{"formula": "MnB3", "sg": "C2/m", "case": "double counting: fixed, kelvin: 600", "xc": "PBEsol+DMFT at 600 K with a fixed double counting, paramagnetic", "paramagnet's gap by DMFT [eV]": 0.0, "mass enhancement by DMFT": 1.3, "electronic heat capacity coefficient γ by DMFT, per formula unit [mJ/(mol K²)]": 2.5, "paramagnet's largest lasting local moment along one axis by DMFT [μB]": 0.1, "largest instantaneous local moment along one axis by DMFT [μB]": 1.83}
{"formula": "AcCoO3", "sg": "Pm-3m", "case": "double counting: following, kelvin: 600", "xc": "PBEsol+DMFT at 600 K, paramagnetic", "paramagnet's gap by DMFT [eV]": 0.0, "paramagnet's largest lasting local moment along one axis by DMFT [μB]": 1.7, "largest instantaneous local moment along one axis by DMFT [μB]": 2.06}
{"formula": "MgFe4Al8", "sg": "I4/mmm", "case": "u: 6.6, double counting: fixed, kelvin: 600", "xc": "PBEsol+DMFT at 600 K with U = 6.6 eV and a fixed double counting, paramagnetic", "paramagnet's gap by DMFT [eV]": 0.0, "mass enhancement by DMFT": 1.5, "electronic heat capacity coefficient γ by DMFT, per formula unit [mJ/(mol K²)]": 15.4, "paramagnet's largest lasting local moment along one axis by DMFT [μB]": 0.3, "largest instantaneous local moment along one axis by DMFT [μB]": 1.64}
{"formula": "BaCoN", "sg": "Pnma", "case": "double counting: fixed, kelvin: 600", "xc": "PBEsol+DMFT at 600 K with a fixed double counting, paramagnetic", "paramagnet's gap by DMFT [eV]": 0.0, "paramagnet's largest lasting local moment along one axis by DMFT [μB]": 1.4, "largest instantaneous local moment along one axis by DMFT [μB]": 1.76}
{"formula": "MnPd3H", "sg": "Pm-3m", "case": "double counting: fixed, kelvin: 600", "xc": "PBEsol+DMFT at 600 K with a fixed double counting, paramagnetic", "paramagnet's gap by DMFT [eV]": 0.0, "lasting local moment by DMFT [μB]": 4.3, "instantaneous local moment by DMFT [μB]": 4.37}
{"formula": "VNi2Be", "sg": "Fm-3m", "case": "double counting: fixed, kelvin: 600", "xc": "PBEsol+DMFT at 600 K with a fixed double counting, paramagnetic", "paramagnet's gap by DMFT [eV]": 0.0, "mass enhancement by DMFT": 1.4, "electronic heat capacity coefficient γ by DMFT, per formula unit [mJ/(mol K²)]": 16.3, "paramagnet's largest lasting local moment along one axis by DMFT [μB]": 0.4, "largest instantaneous local moment along one axis by DMFT [μB]": 1.91}
{"formula": "ThMn2Ge2", "sg": "I4/mmm", "case": "double counting: fixed, kelvin: 600", "xc": "PBEsol+DMFT at 600 K with a fixed double counting, paramagnetic", "paramagnet's gap by DMFT [eV]": 0.0, "paramagnet's largest lasting local moment along one axis by DMFT [μB]": 3.1, "largest instantaneous local moment along one axis by DMFT [μB]": 3.34}
{"formula": "calcite-type chromium borate", "case": "j: 1.0, double counting: following, kelvin: 600", "xc": "PBEsol+DMFT at 600 K with J = 1 eV, paramagnetic", "paramagnet's gap by DMFT [eV]": 2.7, "paramagnet's largest lasting local moment along one axis by DMFT [μB]": 3.0, "largest instantaneous local moment along one axis by DMFT [μB]": 3.16}
{"formula": "CdMn2O4", "sg": "I41/amd", "case": "double counting: following, kelvin: 600", "xc": "PBEsol+DMFT at 600 K, paramagnetic", "paramagnet's gap by DMFT [eV]": 1.9, "paramagnet's largest lasting local moment along one axis by DMFT [μB]": 3.9, "largest instantaneous local moment along one axis by DMFT [μB]": 3.99}
{"formula": "monoclinic brownmillerite KBiFe2O5", "case": "double counting: following, kelvin: 600", "experiment": "KBiFe2O5 (phase not stated): band gap 1.6 eV", "xc": "PBEsol+DMFT at 600 K, paramagnetic", "paramagnet's gap by DMFT [eV]": 3.4, "paramagnet's largest lasting local moment along one axis by DMFT [μB]": 4.7, "largest instantaneous local moment along one axis by DMFT [μB]": 4.69}
{"formula": "NiO", "sg": "Fm-3m", "case": "double counting: following, kelvin: 600", "experiment": "NiO (rocksalt (cubic), Fm-3m): band gap 4.3 eV", "xc": "PBEsol+DMFT at 600 K, paramagnetic", "paramagnet's gap by DMFT [eV]": 4.4, "paramagnet's largest lasting local moment along one axis by DMFT [μB]": 1.9, "largest instantaneous local moment along one axis by DMFT [μB]": 1.91}
{"formula": "TiVAs2", "sg": "P-3m1", "case": "j: 0.35, double counting: fixed, kelvin: 600", "xc": "PBEsol+DMFT at 600 K with J = 0.35 eV and a fixed double counting, paramagnetic", "paramagnet's gap by DMFT [eV]": 0.0, "mass enhancement by DMFT": 1.5, "electronic heat capacity coefficient γ by DMFT, per formula unit [mJ/(mol K²)]": 13.3, "paramagnet's largest lasting local moment along one axis by DMFT [μB]": 0.6, "largest instantaneous local moment along one axis by DMFT [μB]": 1.87}
{"formula": "Nb2Mn3Si", "sg": "P63/mmc", "case": "double counting: fixed, kelvin: 600", "xc": "PBEsol+DMFT at 600 K with a fixed double counting, paramagnetic", "paramagnet's gap by DMFT [eV]": 0.0, "mass enhancement by DMFT": 2.3, "electronic heat capacity coefficient γ by DMFT, per formula unit [mJ/(mol K²)]": 68.0, "paramagnet's largest lasting local moment along one axis by DMFT [μB]": 1.1, "largest instantaneous local moment along one axis by DMFT [μB]": 2.28}
{"formula": "Ba3BiMnF5", "sg": "P4/nmm", "case": "double counting: following, kelvin: 600", "xc": "PBEsol+DMFT at 600 K, paramagnetic", "paramagnet's gap by DMFT [eV]": 1.1, "paramagnet's largest lasting local moment along one axis by DMFT [μB]": 4.7, "largest instantaneous local moment along one axis by DMFT [μB]": 4.76}
{"formula": "ScCrFeSi2", "sg": "I-4m2", "case": "double counting: fixed, kelvin: 600", "xc": "PBEsol+DMFT at 600 K with a fixed double counting, paramagnetic", "paramagnet's gap by DMFT [eV]": 0.0, "lasting local moment by DMFT [μB]": 1.9, "instantaneous local moment by DMFT [μB]": 2.68}
{"formula": "CoPd2Hg", "sg": "I4/mmm", "case": "double counting: fixed, kelvin: 600", "xc": "PBEsol+DMFT at 600 K with a fixed double counting, paramagnetic", "paramagnet's gap by DMFT [eV]": 0.0, "paramagnet's largest lasting local moment along one axis by DMFT [μB]": 1.9, "largest instantaneous local moment along one axis by DMFT [μB]": 1.97}